compound, space group, method, formation energy [eV per atom], experimental value
intermetallic Co₂RuSn₂, "Pmma, No. 51", r²SCAN, 0.1, -
CsSnTeSe₂, "P1̄, No. 2", r²SCAN+rVV10, -0.8, -
Zn2C8O8N12H20ICl3, P1, HSE06+D3, -0.7, -
Bi7NbSi8O28, P1, r²SCAN, -2.3, -
Zr4ON3, Cmmm, r²SCAN, -2.1, -
GdFeO3, Pnma, r²SCAN, -2.8, "formation enthalpy = -1360 kJ/mol (298.15 K, solid-state electrochemical cells and DSC)"
intermetallic Sc₂Pd, "Fd3̄m, No. 227", r²SCAN, -0.7, -
MoAs4, C2/c, r²SCAN, -0.1, -
LaIr₅Si₂ (lanthanum iridium silicide), "Immm, No. 71", r²SCAN, -0.7, -
Mg₈Cd₈OSe₈S₇, "Cm, No. 8", HSEsol, -1.1, -
MoTe6O6F30, P-1, r²SCAN+D4, -2.1, -
SrWN₃ (strontium tungsten nitride), "P1, No. 1", r²SCAN+rVV10, -0.9, -